DFT results

Crystal & Symmetry & expt. & Method & Volume [Å³ per atom] \\
\hline
Ti2CN & R-3m & - & r2SCAN & 9.8 \\
Y3FeCu & P63/m & - & MACE-MPA-0 (machine-learned potential) & 23.4 \\
ordered Ta0.5Nb0.5C & P4/mmm & - & PBEsol & 11.0 \\
CdSnI3Br & Cm & - & rev-vdW-DF2 & 36.9 \\
CoNiSi4 & R-3m & - & LDA & 12.4 \\
SnMoS2Se2 & Cm & - & PBE+D3(BJ) & 21.0 \\
CdPbSTe & R3m & - & r2SCAN & 27.2 \\
Ba2TiTaO6 & P4/mmm & - & SevenNet-0 (machine-learned potential) & 13.7 \\
HfSn2S4Se2 & Cm & - & PBE+D3(BJ) & 23.5 \\
B2 ruthenium aluminide & Pm-3m & volume = 13.39 Å³/atom (diffraction) & PBE & 13.6 \\
Mn3Pt & P63/mmc & Mn3Pt (Pm-3m): volume = 14.08 Å³/atom (diffraction) & LDA & 11.2 \\
TaMo4 & R-3m & - & EAM (force field) & 16.0 \\
fcc calcium & - & volume = 43.93 Å³/atom (298 K, diffraction) & PBE & 42.2 \\
SnPb2Mg3Se6 & C2/m & - & MACE-MPA-0 (machine-learned potential) & 25.2 \\
SnSi3Ge4 & P-43m & - & GFN1-xTB (tight binding) & 24.1 \\
Mg2SiGeAs4 & I-4 & - & LDA & 23.4 \\